According to r2SCAN, TiZnAl [P-6m2, no. 187] has a volume of 15 A^3/atom.
At the r2SCAN+rVV10 level, C18H10Cl2O2S2 [P-1] shows a volume of 11 A^3/atom. Measurements on it find a volume of 11.20 Å³/atom (130 K, diffraction).
According to r2SCAN+U, RbCdCrF6 [Imma, no. 74] has a volume of 15 A^3/atom.
At the r2SCAN level, LaYB12 [P4/mmm, no. 123] shows a volume of 10 A^3/atom.
According to r2SCAN, Ti2FeIr [P4/mmm] has a volume of 14 A^3/atom.
According to r2SCAN+U, NaHg2UCl6 [Fm-3m, no. 225] has a volume of 32 A^3/atom.
At the r2SCAN+rVV10 level, LiTl2IrCl6 [P-3m1, no. 164] shows a volume of 24 A^3/atom.
According to r2SCAN, Ca8PdAu2 [C2/m, no. 12] has a volume of 34 A^3/atom.
According to r2SCAN, Sr2H2S [P-3m1] has a volume of 21 A^3/atom.
At the r2SCAN level, KCu7CdO2(SeO3)2Cl9 [C2/m, no. 12] shows a volume of 19 A^3/atom. Experimentally, KCu7CdO2(SeO3)2Cl9 (P63/mmc) has a volume of 18.51 Å³/atom (diffraction).
At the r2SCAN level, TiRhPdIn [F-43m, no. 216] shows a volume of 16 A^3/atom.
At the r2SCAN level, Ti3Ta2Rh [Cmmm] shows a volume of 16 A^3/atom.
According to r2SCAN+rVV10, C8H9NO2S [P-1] has a volume of 9 A^3/atom. Experimentally, it has a volume of 9.81 Å³/atom (200 K, diffraction).
According to r2SCAN, YMg9Cu3 [C2/m, no. 12] has a volume of 20 A^3/atom.
According to r2SCAN, Na3Ag5F8 [R-3m, no. 166] has a volume of 14 A^3/atom.
According to r2SCAN+rVV10, AuTeI3 [P1, no. 1] has a volume of 38 A^3/atom.